Calculated properties

Task: estimate the LDA result for Hf₄NbMoN₆ (#38) (remark: doubtful: it includes the strain energy of another functional's geometry).
Answer: formation energy -1.8 eV per atom

Task: estimate the r2SCAN result for Cu₂AlInO₄ (#166) (remark: doubtful: two programs disagree under PBEsol).
Answer: hole mass (harmonic mean over directions) 2.994 m_e

Q: What does r2SCAN give for CdIn₂SiO₆ (#146) ([0001] axis strained uniaxially by +3%)?
A: The mean transverse strain is -0.635 %.

Task: estimate the PBEsol result for Ga₄Y₃N₇ (#160).
Answer: mean electron effective mass 0.29 electron masses

Task: estimate the MACE-MPA-0 (machine-learned potential) result for NiAlSn (#216) (remark: without LO-TO splitting).
Answer: highest zone-center phonon frequency 232 cm⁻¹

Task: estimate the PBEsol result for BaLi₂GeS₄ (#121).
Answer: formation energy -1.3 eV per atom

Q: What does MACE-MPA-0 (machine-learned potential) give for Mg₂GaBiO₆ (#146)?
A: The shear modulus (Hill average) is 69.21 GPa, the Young's modulus (Hill average) is 180.2 GPa, the elastic constant C11 is 261.4 GPa, the elastic constant C12 is 113.7 GPa, the elastic constant C13 is 93.16 GPa and the elastic constant C33 is 243.6 GPa.

Q: What does LDA give for Sr3RuO6 (C2/m) (remark: doubtful: it includes the strain energy of another functional's geometry)?
A: The formation energy is -2.6 eV per atom.

Q: What does HSE12s give for FeAlO₄ (#109)?
A: The net magnetic moment is 0.0 μB per atom.

Q: What does BEEF-vdW give for CuZn₄O₅ (#71)?
A: The density of states within about 0.2 eV of the Fermi level is 0.230 states/eV per atom, the spin polarisation near the Fermi level is -79.42 % and the largest spin moment on one atom is 0.567 μB.

Task: estimate the TASK result for Mg₃TaO₄ (#65).
Answer: density of states within about 0.4 eV of the Fermi level 0.281 states/eV per atom

Task: estimate the LDA result for AgScSeTe (#160).
Answer: volume 24 Å³ per atom

Task: estimate the PET-OMat-S (machine-learned potential) result for CoRhAl (#156).
Answer: lowest optical phonon at the zone centre (negative if imaginary) 74.64 cm⁻¹

Q: What does PBEsol give for BAl₆P₆Sb (#160)?
A: The formation energy is -0.3 eV per atom.

Q: What does r2SCAN give for CeRhIn (#189) ((0001) in-plane biaxial strain of +1.5%)?
A: The lattice constant a is 7.689 Å, the lattice constant c is 3.865 Å, the density is 9.008 g/cm³, the mean distance to the nearest neighbour is 2.875 Å, the shortest distance from Rh to its first shell of neighbours is 2.742 Å and the longest distance from Rh to its first shell of neighbours is 3.020 Å.
When unstrained CeRhIn (P-62m) is measured, a = 7.552, c = 4.055 Å.

Q: What does HSE06 give for Ta₂Ag₉Ni (#139) (I4/mmm configuration, 67% heteroatomic pairs) (remark: doubtful: it includes the strain energy of another functional's geometry)?
A: The energy relative to the P4/mmm order is 18.82 meV/atom.